{"compound": "Be2CdS2Se", "space_group": "Cmc21", "method": "DFT-PBEsol", "orientationally averaged electronic relative permittivity εr,∞": 6.285, "n∞ (orientational average)": 2.507}
{"compound": "Li2AcBSe2S2", "space_group": "Fmm2", "method": "r2SCAN+D3(BJ)-ATM", "orientationally averaged electronic relative permittivity εr,∞": 5.697, "n∞ (orientational average)": 2.387}
{"compound": "Ca₄SeS₅", "space_group": "#8", "system": "same cell size and shape as Ba₄SeS₅", "method": "DFT-PBEsol", "remark": "doubtful: a control may not isolate what it is meant to, or may not be quite as described", "orientationally averaged electronic relative permittivity εr,∞": 6.657}
{"compound": "Mg₂Zn₄Se₃S₂Te", "space_group": "#1", "method": "SOGGA", "orientationally averaged electronic relative permittivity εr,∞": 6.314, "n∞ (orientational average)": 2.513}
{"compound": "ScSeO3Cl", "space_group": "P21/m", "method": "DFT (r2SCAN)", "orientationally averaged electronic relative permittivity εr,∞": 3.461, "n∞ (orientational average)": 1.860}
{"compound": "Cs₄SiGeS₆", "space_group": "#8", "method": "r2SCAN+D3(BJ)-ATM", "orientationally averaged electronic relative permittivity εr,∞": 3.338, "n∞ (orientational average)": 1.827}
{"compound": "Ba₃As₂P₄N₈O₆", "space_group": "#2", "method": "DFT-PBEsol", "orientationally averaged electronic relative permittivity εr,∞": 4.038, "n∞ (orientational average)": 2.010}
{"compound": "ZnHfS₃", "space_group": "#167", "method": "r2SCAN+D3(BJ)-ATM", "orientationally averaged electronic relative permittivity εr,∞": 8.185, "n∞ (orientational average)": 2.861}
{"compound": "CsMgAgO₂", "space_group": "#67", "method": "DFT (r2SCAN)", "orientationally averaged electronic relative permittivity εr,∞": 3.807, "n∞ (orientational average)": 1.951}
{"compound": "Ca2AsN3", "space_group": "Cmc21", "method": "DFT-PBEsol", "orientationally averaged electronic relative permittivity εr,∞": 4.993, "n∞ (orientational average)": 2.235}
{"compound": "Li2ZrCl6", "space_group": "R-3", "method": "SG4", "orientationally averaged electronic relative permittivity εr,∞": 3.205, "n∞ (orientational average)": 1.790, "birefringence Δn (ne − no)": -0.134}
{"compound": "MgO (magnesia)", "space_group": "#136", "measured": "MgO (periclase, Fm-3m): refractive index 1.74 (visible light); MgO (rocksalt, Fm-3m): electronic permittivity 2.94", "method": "DFT-PBEsol", "orientationally averaged electronic relative permittivity εr,∞": 2.995, "n∞ (orientational average)": 1.731, "birefringence Δn (ne − no)": -0.017}
{"compound": "BaAlGaO₄", "space_group": "#9", "method": "DFT (r2SCAN)", "orientationally averaged electronic relative permittivity εr,∞": 3.020, "n∞ (orientational average)": 1.738}
{"compound": "CdS", "space_group": "R3m", "measured": "CdS (P63mc): electronic permittivity 5.32, refractive index 2.5 (visible spectrum)", "method": "DFT-PBEsol", "remark": "doubtful", "orientationally averaged electronic relative permittivity εr,∞": 6.376, "n∞ (orientational average)": 2.525}
{"compound": "HgMg₃Te₃Se", "space_group": "#160", "method": "DFT (r2SCAN)", "orientationally averaged electronic relative permittivity εr,∞": 6.145, "n∞ (orientational average)": 2.479}
{"compound": "Mg2BiAsO6", "space_group": "Cmcm", "method": "DFT-PBEsol", "orientationally averaged electronic relative permittivity εr,∞": 3.721, "n∞ (orientational average)": 1.929}
{"compound": "InAl2N3", "space_group": "P3m1", "system": "+1.5% biaxial strain in the (10-10) plane", "method": "DFT (r2SCAN)", "remark": "doubtful", "orientationally averaged electronic relative permittivity εr,∞": 5.228, "n∞ (orientational average)": 2.287}
{"compound": "AgGaSe₂O₈", "space_group": "#12", "system": "(001) in-plane biaxial strain of -1%", "method": "DFT-PBEsol", "remark": "doubtful", "orientationally averaged electronic relative permittivity εr,∞": 3.791, "n∞ (orientational average)": 1.947}
{"compound": "Ga₂Al₂PSb₃", "space_group": "#42", "method": "DFT (r2SCAN)", "remark": "doubtful", "orientationally averaged electronic relative permittivity εr,∞": 11.61, "n∞ (orientational average)": 3.408}
{"compound": "ZrIrP", "space_group": "#216", "method": "DFT-PBEsol", "remark": "doubtful", "orientationally averaged electronic relative permittivity εr,∞": 16.84, "average lattice thermal conductivity at 300 K [W m-1 K-1]": 9.243, "average κL at 300 K (isotopically pure) [W m-1 K-1]": 9.361, "n∞ (orientational average)": 4.104}
{"compound": "NaScO2", "space_group": "I-42d", "method": "AK13", "orientationally averaged electronic relative permittivity εr,∞": 2.808, "n∞ (orientational average)": 1.676, "birefringence Δn (ne − no)": 0.057}
{"compound": "Cs₃NaMoWO₈", "space_group": "#156", "method": "DFT-PBEsol", "orientationally averaged electronic relative permittivity εr,∞": 2.901, "n∞ (orientational average)": 1.703, "birefringence Δn (ne − no)": 0.040}
{"compound": "Sr₂Sn", "space_group": "#225", "method": "AK13", "orientationally averaged electronic relative permittivity εr,∞": 7.965, "n∞ (orientational average)": 2.822, "birefringence Δn (ne − no)": 0.000}
{"compound": "K2MgGeSe4", "space_group": "I-42m", "method": "DFT (r2SCAN)", "orientationally averaged electronic relative permittivity εr,∞": 4.681, "n∞ (orientational average)": 2.164, "birefringence Δn (ne − no)": 0.163}
{"compound": "La4S2TeSeH4", "space_group": "C2/m", "method": "DFT-PBEsol", "orientationally averaged electronic relative permittivity εr,∞": 8.571, "n∞ (orientational average)": 2.928}
{"compound": "low-cristobalite aluminum orthophosphate", "measured": "AlPO4 (P3221): electronic permittivity 2.35 (along c, optical value quoted from Weber's handbook); AlPO4 (berlinite, P3121): refractive index 1.524 (at 589 nm)", "method": "GAM", "orientationally averaged electronic relative permittivity εr,∞": 2.171, "n∞ (orientational average)": 1.474}
{"compound": "K₂Rb₂SeSO₆", "space_group": "#156", "method": "DFT (r2SCAN)", "orientationally averaged electronic relative permittivity εr,∞": 2.459, "n∞ (orientational average)": 1.568, "birefringence Δn (ne − no)": -0.037}
{"compound": "BeZnTeSe", "space_group": "Pmc21", "method": "r2SCAN+D3(BJ)-ATM", "orientationally averaged electronic relative permittivity εr,∞": 6.679, "n∞ (orientational average)": 2.584}
{"compound": "SrLuAgSe₃", "space_group": "#63", "system": "same cell size and shape as SrLaAgSe₃", "method": "DFT (r2SCAN)", "orientationally averaged electronic relative permittivity εr,∞": 6.273, "n∞ (orientational average)": 2.505}
{"compound": "Ag₄TiTeS₃", "space_group": "#8", "method": "DFT-PBEsol", "orientationally averaged electronic relative permittivity εr,∞": 9.042, "n∞ (orientational average)": 3.007}
{"compound": "GaScAl3N5", "space_group": "P1", "method": "DFT-PBEsol", "orientationally averaged electronic relative permittivity εr,∞": 5.498, "n∞ (orientational average)": 2.345}
{"compound": "LiAgS", "space_group": "#31", "method": "r2SCAN+D3(BJ)", "orientationally averaged electronic relative permittivity εr,∞": 5.647, "n∞ (orientational average)": 2.376}